[HSE06] Ag2CdSiSTe3 in Cm: volume = 29.1 Å³/atom
[HSE06] molybdenum tungsten oxide Mo3WO12 in Pm: mean distance from W to its 6 nearest neighbours = 1.943 Å, mean distance from Mo to its 6 nearest neighbours = 1.940 Å
[PBEsol] bismuth selenide Bi4Se3 in R-3m (remark: without LO-TO splitting): highest zone-center phonon = 160 cm-1
[PBEsol] GeSiSn in P3m1, (0001)-plane biaxial strain: -2% (remark: without LO-TO splitting): highest zone-center phonon = 450 cm-1
[HSE06] SrZnAg in P-6m2, on the lattice of SrAuAg: density of states within about 0.2 eV of the Fermi level = 0.545 states/eV per atom
[PET-OMAD-S+D3(BJ) (machine-learned potential)] I4BrCl in P1: bulk modulus = 12 GPa
[TASK] Eu3Bi2 in P-3m1: magnetic moment = 4.20 μB/atom
[PBEsol+DMFT] MnNi intermetallic in P4/mmm, lattice parameters set to MnCu values: calculated band gap = 0.00 eV [experimental value: unstrained MnNi (L1_0, P4/mmm): band gap = 0 eV (a metal, no gap)]
[optB86b-vdW] Ta2W2Ru intermetallic in I4/mmm: density of states within about 0.2 eV of the Fermi level = 0.764 states/eV per atom
[r2SCAN] BiGeMg2P3Si in P1: hole mass (harmonic mean over directions) = 0.282 m_e, highest zone-centre vibration of the computed cell = 451.1 cm⁻¹, energy of mixing from Mg2Si2P3Bi and Mg2Ge2P3Bi in the C2 structure = -0.949 meV/atom
[PBEsol] Al4AsB2P5 in P3m1 (remark: doubtful): mean electronic relative permittivity = 9.633, long-wavelength refractive index (mean over directions) = 3.104
[PBEsol] Ag7In in Fm-3m: formation energy = -0.04 eV/atom
[PET-OMat-S (machine-learned potential)] CoIr3Sb4Te4 in R3, (0001)-plane biaxial strain: +1.2%: energy relative to the unstrained cell = 4.381 meV/atom, mean in-plane stress, positive in tension = 2.545 GPa
[r2SCAN] Sc3Cu4Si2 in P-62m: resistivity from phonons at 300 K (in the basal plane) = 26.58 μΩ cm, resistivity from phonons at 300 K (along c) = 14.35 μΩ cm, electron-phonon coupling constant λ = 0.283, electrons' mean free path at 300 K = 7.338 nm
[vdW-DF3-opt1] CaMgSi in P4/nmm: volume = 22.7 Å³/atom [experimental value: CaMgSi (Pnma): volume = 22.93 Å³/atom (296 K, diffraction)]
[LDA] BeO2 in Pa-3: shear modulus (Hill average) = 184.7 GPa, Young's modulus (Hill average) = 437.5 GPa, elastic constant C11 = 400.1 GPa, elastic constant C12 = 146.8 GPa, elastic constant C44 = 237.8 GPa